First-principles data

## CuZr (Pm-3m)
PET-OMat-S (machine-learned potential) results
atomic volume: 17.4 A^3/atom

## SiC (P63/mmc), uniaxial strain ε = -1% along [11-20]
DFT-r2SCAN results
N(E) within ~0.2 eV of EF: 0.106 states/eV per atom

## YGa2N3 (P-3m1)
DFT-r2SCAN results
electron effective mass m*: 0.34 m_0

## Cd2MnZnTe4 (Cm), uniaxial strain ε = +2% along [100]
DFT-PBEsol results
maximum first-shell Mn–neighbour separation r_max: 2.723 angstrom
⟨ε⊥⟩: -0.598 %

## K4ZnAs2 (R-3m)
DFT-PBEsol results
atomic volume: 35.6 A^3/atom
experimental value: volume = 36.67 Å³/atom (293 K, diffraction)

## Cu6Sn5 (C2/c), under biaxial strain of -1% in the (001) plane
DFT-PBEsol results
atomic volume: 17.2 A^3/atom
experimental value: unstrained Cu6Sn5 (C2/c): volume = 17.78 Å³/atom (diffraction)

## Cu
DFT (LDA) results
incompressibility: 194 GPa
experimental value: bulk modulus = 140 GPa (fcc)

## CdSiN2 (P-6m2)
PBE+D3(BJ) results
density: 4.862 g/cc
mean NN distance: 1.956 angstrom
lattice constant a: 3.388 angstrom
unit-cell parameter c: 5.790 angstrom
average distance from the Cd site to its 3 nearest neighbors: 1.956 angstrom

## SiO2 (Ima2)
DFT-PBEsol results
remark: doubtful
lattice constant a: 9.978 angstrom
unit-cell parameter b: 8.527 angstrom
unit-cell parameter c: 5.104 angstrom

## MgSn3O4 (Pmm2), at a pressure of 4.5 GPa
PBE+D3(BJ) results
lattice constant a: 3.728 angstrom
unit-cell parameter b: 7.645 angstrom
unit-cell parameter c: 4.355 angstrom
density: 5.946 g/cc
mean NN distance: 2.096 angstrom
average distance from the Mg site to its 4 nearest neighbors: 1.992 angstrom

## Na2S (P63/mmc), at 2 GPa
DFT-PBE results
computed minimum direct band gap: 1.859 eV

## InGa5Sc2N8 (P-42m), uniaxial strain ε = -2% along [001]
GFN1-xTB (tight binding) results
atomic volume: 11.8 A^3/atom

## Ag
DFT-r2SCAN results
elastic stiffness constant C44: 44.35 GPa
Poisson's ratio (Voigt–Reuss–Hill average): 0.372
longitudinal acoustic velocity (polycrystalline average): 3.706 km/s
transverse sound velocity vt of the polycrystalline aggregate: 1.674 km/s
Debye temperature from elastic constants: 217.1 K
experimental value: C44 = 46 GPa (fcc, single crystal), Poisson's ratio = 0.36 (polycrystalline average), longitudinal speed of sound = 3.7 km/s (isotropic material), transverse speed of sound = 1.59 km/s (293 K, isotropic solid), Debye temperature = 216 K (290 K, from elastic constants)

## PbGe9 (Imm2)
SCAN results
formation energy: 0.07 eV atom⁻¹

## SrFe2ZrO6 (R32)
DFT-PBE results
lattice constant a: 5.511 angstrom
unit-cell parameter c: 13.42 angstrom
density: 5.455 g/cc
mean NN distance: 2.019 angstrom

## Ba2SrZr3O9 (Pmm2)
DFT-PBE results
atomic volume: 15.0 A^3/atom

## WSeTe, nanosheet
DFT-r2SCAN results
N(E) within ~0.2 eV of EF: 0.237 states/eV per atom

## CdZn2Te3 (P63mc)
DFT-PBE results
hole conductivity effective mass (directional harmonic mean): 0.177 m_0

## GaAlNAs (P3m1), uniaxial strain ε = +1.5% along [1-100]
rev-vdW-DF2 results
remark: doubtful
total energy per atom referenced to zero strain: 1.122 meV atom⁻¹

## Ni4Si3Ge (Pm), -2.25% biaxial (010) strain at constant perpendicular cell length
DFT-PBEsol results
computed energy band gap: 0.00 eV

## HfZrTiSe6, nanosheet
DFT-HSE06 results
remark: doubtful: the step to a band edge, which was taken from another method's bands, may not hold here
ionization potential: 5.71 eV

## RbMo2O6 (Fd-3m)
PET-OMat-S (machine-learned potential) results
atomic volume: 15.5 A^3/atom

## SrCaPb2O6 (I-42m), constrained to the SrCaSn2O6 lattice
DFT (LDA) results
computed minimum direct band gap: 0.635 eV

## YLuSi2O7 (C2), uniaxial strain ε = +2% along [001]
HSE06@PBE results
computed minimum direct band gap: 6.825 eV